Compound & Space group & Case & experimental value & Theory & Result \\
\hline
CoPt3 & Pm-3m & - & ordered moment 1.64 μB (L1_2 ordered, for Co, bulk, chemically ordered, polarized neutron scattering), saturation magnetisation 0.377 T & DFT (r2SCAN) & largest atomic magnetic moment 2.30 μB; J$_{s}$ 0.62 T; absolute spin polarisation at the Fermi level 8 %; E(lowest non-FM order) − E(FM) 50 meV per magnetic atom \\
Ba2AsCl & R-3m & - & - & r²SCAN+rVV10 & enthalpy of formation -2.03 eV/atom \\
LaCu$_{2}$O$_{4}$ & C2/c & - & - & r²SCAN+DMFT at 600 K & minimum of the magnetic-ion character at the VBM and at the CBM (DMFT, 0 if gapless or if the gap is set by a wide band) 11 % \\
rock-salt lutetium monoselenide & - & - & volume 21.67 Å³/atom (diffraction) & DFT (r2SCAN) & cell volume per atom 22.2 A^3/atom \\
ScMn$_{2}$B & Cmcm & - & - & DFT (r2SCAN) & computed band gap E$_{g}$ 0.00 eV \\
(201) Mn$_{6}$ZnGeN$_{2}$ surface & P4/mmm & - & - & DFT (r2SCAN) & surface energy per unit area 1.32 J m-2 \\
Zr$_{5}$Mo & C2/m & - & - & DFT (r2SCAN) & shear elastic modulus 41 GPa; Young modulus 108 GPa \\
(01$\bar{1}$1) Na$_{2}$Mg(SO$_{4}$)$_{2}$ surface & P$\bar{3}$ & - & - & DFT (r2SCAN) & surface energy per unit area 0.30 J m-2 \\
Ca$_{3}$AlN$_{3}$ & P2$_{1}$/c & - & - & hybrid DFT (HSE06) & computed minimum direct energy gap 3.77 eV \\
TiCrAs & P$\bar{6}$2m & compare: mixture & - & LDA against the same mixture relaxed again & formation energy with respect to competing phases (LDA) 3 meV per atom \\
Sb8Te3 & R-3m & - & - & G0W0 from HSE06 with spin-orbit coupling & signed inversion gap at the G0W0 level (negative when bands are inverted) -1.05 eV; G0W0 class margin 0.57 eV \\
SrNi$_{4}$O$_{8}$ & R$\bar{3}$m & - & - & r²SCANh & computed band gap E$_{g}$ 1.19 eV \\
diamond cubic Si & Fd-3m & - & cohesive energy 4.68 eV per atom (diamond type, Born-Haber cycle) & diffusion Monte Carlo on cohesion (with LDA's fixed nodes) & cohesive energy E$_{coh}$ from diffusion quantum Monte Carlo 4.63 eV/atom \\
Cu$_{2}$CoTeO$_{6}$ & I2$_{1}$2$_{1}$2$_{1}$ & - & - & r²SCAN+U & shear elastic modulus 63 GPa; Young modulus 167 GPa \\
potassium superoxide (KO$_{2}$) & Immm & - & - & r²SCAN, under hydrostatic pressure & hydrostatic bulk modulus 26.9 GPa \\
(001) SrIn$_{2}$I$_{8}$ surface & I422 & - & - & r²SCAN+rVV10 & ionization energy 6.47 eV \\
TmMgGa & P$\bar{6}$2m & - & - & DFT (r2SCAN) & density 6.74 g/cm3; ΔE vs. competing phases -38 meV per atom; N(E$_{F}$) 0.11 per eV per atom \\
Na3Mn2SbO6 & C2/m & - & - & r²SCAN+U & bulk elastic modulus 101 GPa \\
(001) In$_{2}$GeTe surface & I$\bar{4}$2d & - & - & r²SCAN+rVV10 & surface energy per unit area 0.70 J m-2 \\
rock-salt lutetium bismuthide & Fm$\bar{3}$m & - & - & DFT (r2SCAN) & enthalpy of formation -0.91 eV/atom \\
YCu & Pm-3m & - & bulk modulus 70.5 GPa (single crystal, from single-crystal elastic constants) & DFT (r2SCAN) & bulk elastic modulus 75 GPa \\
Hf$_{2}$NbTe$_{2}$ & I4/mmm & - & - & isotropic Eliashberg theory in r²SCAN & isotropic Eliashberg T$_{c}$ (r2SCAN) 0.2 K \\
PtVO$_{4}$ & I4$_{1}$md & - & - & r²SCAN+U+rVV10 & enthalpy of formation -1.62 eV/atom \\
ZrPtGe & F-43m & - & - & AMSET (on r²SCAN's bands) & μ$_{n}$ in the cell 61.6 cm²/Vs; μ$_{h}$ in the photovoltaic cell 120.0 cm²/Vs \\